With r2SCAN meta-GGA, we obtain for Ca6Sn2NH (Fm-3m) a computed electronic band gap of 0.72 eV.
Calculations on strontium bromide iodide (C2/m, no. 12) with HSE06 hybrid DFT yield a computed electronic band gap of 5.08 eV. When SrIBr (Pnma) is measured, the optical gap is 5.7 eV (78 K).
With r2SCAN+rVV10, we obtain for K₃Dy₂TmSe₆ (C2/m, no. 12) (remark: 4f levels left out) a computed electronic band gap of 2.25 eV.
Calculations on KAuCl2 (R-3m) with r2SCAN+rVV10 yield a computed electronic band gap of 3.18 eV.
Calculations on SrNi₄Sb₁₂ (Im3̄, no. 204) with r2SCAN meta-GGA yield a computed electronic band gap of 0.00 eV.
With r2SCAN meta-GGA, we obtain for CsCl-type CeHg (Pm-3m) a computed electronic band gap of 0.00 eV.
Calculations on Na2NiPd2O6 (C2/m) with HSE06 hybrid DFT yield a computed electronic band gap of 2.71 eV.
With r2SCAN+U, we obtain for Cu₂NiAsO₆ (C2/c, no. 15) a computed electronic band gap of 0.62 eV.
Calculations on NaBC (P6̄m2, no. 187) with HSE06 hybrid DFT yield a computed electronic band gap of 0.92 eV.
With r2SCAN meta-GGA, we obtain for Sr₂Ag₃Ga₄Al (P4̄m2, no. 115) a computed electronic band gap of 0.00 eV.
With HSE06 hybrid DFT, we obtain for EuMgCdP₂ (P3m1, no. 156) a computed electronic band gap of 1.05 eV.
Calculations on K₂TeF₆ (P31c, no. 159) with HSE06 hybrid DFT yield a computed electronic band gap of 6.01 eV.